Calculations on a 2D sheet of ordered Sn₀.₅Ge₀.₅Bi₂Te₄ with optB88-vdW yield an electron affinity of 4.35 eV. With vdW-DF-cx, we obtain for chalcopyrite silver indium sulfide a calculated widest gap near the Fermi level of 0.516 eV and a calculated gap between filled and empty levels of 0.516 eV. Experimentally, it has a band gap of 1.87 eV (300 K). With optB88-vdW, we obtain for a Zr dopant on a Pt site in PtS (platinum(II) sulfide) (No. 131) (1 in 16) (remark: doubtful: it includes the strain energy of another functional's geometry) a substitution energy of -1.74 eV. Calculations on ordered W₀.₅Mo₀.₅C (No. 44) with PBEsol yield a formation energy of -0.24 eV/atom. Calculations on a neutral Mo antisite on the Ta site in TaMo₄Si₃ (No. 15) (32-atom cell) with PBEsol yield a density of states within about 0.4 eV of the Fermi level of 0.637 states/eV per atom. Calculations on a neutral H interstitial in CaPt4Ag (F-43m) (24-atom cell, from the pure elements) with rev-vdW-DF2 (remark: doubtful: it includes the strain energy of another functional's geometry) yield a formation energy of 0.43 eV. With r²SCAN+rVV10, we obtain for the (110) surface of Co₃Pt₄Cu (No. 123) (3.8 Å film) a work function of 5.23 eV. Calculations on the (11-20) surface of Co5Cu2 (R-3m) (6.2 Å film) with r²SCAN+rVV10 (remark: doubtful: it includes the strain energy of another functional's geometry) yield a surface energy of 2.67 J/m2. Calculations on chalcopyrite silver aluminum telluride with PET-OMat-S (machine-learned potential) yield a bulk modulus of 42 GPa. Calculations on GeSi7C2 (Cm) with PBEsol yield a density of states within about 0.4 eV of the Fermi level of 0.120 states/eV per atom. Calculations on Mg4As3P5 (P1) with vdW-DF-cx yield a calculated band gap of 1.27 eV. With EAM (force field), we obtain for AgCu₃ (No. 166) a lowest optical phonon at the zone centre (negative if imaginary) of 36.87 cm⁻¹. With r2SCAN, we obtain for Pd₈Al₇Ir (No. 1) (far pair) a shortest distance between the two Ir atoms of 4.872 Å. With r2SCAN, we obtain for Ti₂Co (No. 140) a density of states within about 0.2 eV of the Fermi level of 1.119 states/eV per atom. Calculations on the (11-20) surface of Mg₂Pd₄AuBi (No. 166) (11.3 Å film) with HSE06 (remark: doubtful: it includes the strain energy of another functional's geometry) yield a surface energy of 0.92 J/m2. Calculations on Lu₂AlNbO₇ (No. 8) with DSH yield a calculated widest gap near the Fermi level of 7.591 eV and a calculated gap between filled and empty levels of 7.591 eV.